Simulation summary

crystal, space group, case, method, remark, result, experiment
NRuW, "P4/nmm, no. 129", "neutral nitrogen vacancy (VN), 24-atom supercell", r2SCAN, -, density of states within about 0.4 eV of the Fermi level 0.665 states/eV per atom, -
Nb2AlC MAX phase, P63/mmc, "(11-20) surface, 7.7 Å film", PBEsol, -, work function 3.61 eV, -
ordered Al0.5Ga0.5P, "P-4m2, no. 115", "iron dopant on an aluminum site (FeAl), dopant: Fe, 25%", HSE06, "doubtful: the step to a band edge, which was taken from another method's bands, may not hold here", calculated gap between filled and empty levels 0.000 eV, -
β-AlCuO2 (100) surface, -, film 10.4 angstroms in thickness, PBEsol, -, ionization energy 5.27 eV, -
NbS4Sn, -, "aluminum dopant on a tin site (AlSn) in a sheet, dopant: Al, 25%", PBE, doubtful, density of states within about 0.4 eV of the Fermi level 0.290 states/eV per atom, -
O4SnTi, "Cmmm, no. 65", -, PBE, -, formation energy -2.28 eV/atom, -
InGaAlAs3, P63mc, -, MACE-MPA-0 (machine-learned potential), -, volume 25.5 Å³/atom, -
CaP2Zn2 (11-20) surface, "P-3m1, no. 164", film 6.0 angstroms in thickness, HSE06, -, ionization energy 4.63 eV, "CaP2Zn2 (P-3m1): ionisation energy = 5 eV (powder, photoelectron yield spectroscopy)"
GeHfO8Si2, "C2, no. 5", -, PBE, -, volume 18.1 Å³/atom, -
InS, "P63/mmc, no. 194", -, LDA, -, calculated smallest direct gap 0.549 eV, "InS (orthorhombic, Pnnm): smallest direct gap = 2.58 eV (single crystal, 10 K, optical absorption)"
Be3La2AsP3, P-6m2, -, PBE, -, volume 22.7 Å³/atom, -
Ge8S4Se3Te, "Cm, no. 8", -, rev-vdW-DF2, -, mean distance from Se to its 3 nearest neighbours 2.588 Å; mean distance from Te to its 3 nearest neighbours 2.742 Å, -
CuO2Sn, "P4mm, no. 99", "nanosheet, 2L", PBE+D3(BJ), -, mean distance to the nearest neighbour 2.023 Å; height between the outermost atoms 5.942 Å; mean spacing of the layers 4.386 Å, -
GeSi2, "P3m1, no. 156", "neutral silicon vacancy (VSi) (site 3 of 8), 48-atom cell, Ge-rich growth conditions", PET-OMat-S (machine-learned potential), -, formation energy 3.19 eV, -
antimonselite (Sb2Se3), -, "nanosheet, 1L", HSE06@PBE, -, calculated smallest direct gap 1.290 eV, "bulk Sb2Se3 (orthorhombic, Pnma): smallest direct gap = 1.17 eV (298 K)"
AlBCaO6Sn, "R3, no. 146", -, MS2, doubtful: it includes the strain energy of another functional's geometry, energy of mixing from CaB2SnO6 and CaAl2SnO6 in the R-3 structure 159.5 meV/atom, -
Ir2LiNaO12Sr6, "R32, no. 155", -, PBEsol, -, formation energy -2.20 eV/atom, -
ordered Ge0.75Si0.25, "P-6m2, no. 187", -, LAK, -, calculated widest gap near the Fermi level 0.860 eV; calculated gap between filled and empty levels 0.860 eV, -
Al3GaPSb3 (010) surface, "Cm, no. 8", film 8.5 angstroms in thickness, PBEsol, -, ionization energy 4.97 eV, -
Sb4Se3Te3, C2/m, "(010) surface, 4.1 Å film", PBEsol, -, electron affinity 3.56 eV, -
4H-CSi (10-10) surface, "P63mc, no. 186", 5.4 Å film with H-terminated surfaces, HSE06, -, calculated band gap 4.22 eV, "bulk CSi (4H polytype, P63mc): band gap = 3.26 eV"
β-Ge3N4 (0001) surface, "P63/m, no. 176", film 6.2 angstroms in thickness, PBEsol+D3(BJ), doubtful: it includes the strain energy of another functional's geometry, surface energy 2.27 J/m2, -
HfFeSe, F-43m, -, PET-OMAD-S (machine-learned potential), -, volume 15.9 Å³/atom, -
AgP2, "P21/c, no. 14", -, PBEsol, -, lattice constant a 6.141 Å; lattice constant b 5.019 Å; lattice constant c 7.759 Å; density 5.147 g/cm³; mean distance to the nearest neighbour 2.282 Å; β of the conventional cell 113.6 °, "a = 6.217, b = 5.059, c = 7.806 Å (on the paper's own axes), density = 5.01 g/cm³"
ferroelectric LiO3Ta (11-20) surface, "R3c, no. 161", film 10.3 angstroms in thickness, PBEsol, -, ionization energy 6.83 eV, -
Mo2Ta2W (100) surface, "C2/m, no. 12", film 6.5 angstroms in thickness, PBEsol, -, mean distance to the nearest neighbour 2.623 Å; distance between the film's outermost nuclei 4.867 Å; shortest distance between two atoms 2.575 Å, -
ordered Sc0.75In0.25N, "R-3m, no. 166", "carbon dopant on a nitrogen site (CN) (next to 3 In and 3 Sc), 1 of 16 replaced", PBEsol, -, substitution energy 3.67 eV, -
ordered Ge0.25Si0.75O2, "P2/m, no. 10", "neutral silicon vacancy (VSi) (site 2 of 2), 48-atom supercell", PBEsol, "doubtful: the moment doesn't fit the electron count, so bands are partly filled on this k-mesh", net spin moment of the cell 3.031 μB; largest spin moment on one atom 0.317 μB, -
Hf3NbS8, -, nanosheet, PET-MAD-S 1.6 (machine-learned potential), -, highest zone-centre vibration of the computed cell 367.4 cm⁻¹, -
Cd2SSe, P3m1, -, LDA, -, calculated band gap 0.48 eV, -
Ge2AsP, Cm, "sheet, 1 layer", PBE0@PBE, -, ionization energy 6.04 eV, -
PtS2Se2Sn, "C2/m, no. 12", "nanosheet, 1L", vdW-DF2, -, electron affinity 5.17 eV, -